TM gives MgHfTiAg (space group P4mm) a volume of 18.9 A^3/atom.
MGGAC gives Co8Sn (space group I4/mmm, #139) (alternating spin-up and spin-down (001) planes) a N(E) within ~0.4 eV of E_F of 1.069 states/eV per atom and a maximum spin magnetic moment on a single atom of 1.545 μB.
r²SCAN gives AgMnF3 (space group Pm-3m) (remark: doubtful) an E_f of -2.16 eV atom⁻¹.
HSE06 predicts that MgRuAl (space group Amm2) (on the lattice of MgRuGa) has a calculated bandgap energy of 0.00 eV.
r2SCAN+SOC predicts that Ru2TaVO8 (space group Imm2, #44) ((010) in-plane biaxial strain of +2.4%) has a N(E) within ~0.4 eV of E_F of 0.428 states/eV per atom.
LDA gives ScMnGe (space group P4/nmm, #129) a N(E) within ~0.2 eV of E_F of 0.821 states/eV per atom, a spin polarisation near the Fermi level of -14.54 %, an arithmetic mean of the Voigt and Reuss shear moduli of 60.20 GPa, a polycrystalline Young's modulus (Hill) of 155.2 GPa, a second-order elastic constant C11 of 159.9 GPa and a second-order elastic constant C12 of 114.1 GPa.
PET-OMat-S (machine-learned potential) predicts that Pt2Ni3Pb4 (space group P3m1, #156) (at 6 GPa) has a volume of 18.6 A^3/atom.
PBEsol+SOC predicts that UPTe (space group I4/mmm, #139) (remark: doubtful) has a N(E) within ~0.2 eV of E_F of 1.808 states/eV per atom, a maximum spin magnetic moment on a single atom of 0.985 μB and a highest atom-resolved orbital moment m_L in absolute value of 1.491 μB. When UPTe (I4/mmm) is measured, the ordered moment is 1.44 μB (for U, at liquid helium temperature, by neutron diffraction).